Computed values

compound	symmetry	case	functional	result	experimental value
Ni3Ga4Ge3	Im-3m	-	r²SCAN	volume 14.9 Å³/atom	-
WSeBr₄	P2₁	-	r2SCAN+rVV10	energy of formation -0.51 eV/atom	-
LiSbO₂	C2/c	-	HSE	theoretical least direct gap 2.36 eV	-
Tl2PbS2	P-3m1	-	optB86b-vdW	density 7.77 g/cm³; energy above competing phases 4 meV/atom	-
RbSbB₂O₆	Pmn2₁	-	r2SCAN with independent particles and HSE06's gap, at long wavelengths	long-wave birefringence by independent particles 0.041; long-wave refractive index by independent particles 1.64	-
Li₃ClF₆	Cmmm	-	HSE	electronic permittivity 2.10; lowest optical vibration at Γ -36 cm⁻¹; highest vibration at Γ, with the longitudinal shift 770 cm⁻¹	-
Sb(OH)F₂	Cc	-	r2SCAN, static, by perturbation theory	powder's static d 1.84 pm/V; largest static d for like polarisations 2.88 pm/V	-
Li4(CN2)F2	R-3m	-	HSE06, of the electrons alone, at long wavelengths	birefringence 0.143; refractive index 1.489	-
Cu₂NiSn	F-43m	-	r2SCAN+rVV10	energy of formation -0.03 eV/atom	Cu2NiSn (alloy, Fm-3m): formation enthalpy = -56.39 kJ/mol (298 K, tin solution drop calorimetry)
LiIn₂SbO₆	Pmn2₁	-	r²SCAN	net moment 0.00 μB/atom	-
CdZnSe₂	P3m1	start: r²SCAN	derived from G0W0 from r2SCAN	theoretical mismatch between the G0W0 gap and 1.7 eV 0.19 eV	-
MgZnO₂	P4/mmm	-	r²SCAN	theoretical least direct gap 3.70 eV	MgZnO2 (alloy, P63mc): band gap = 4.5 eV (film)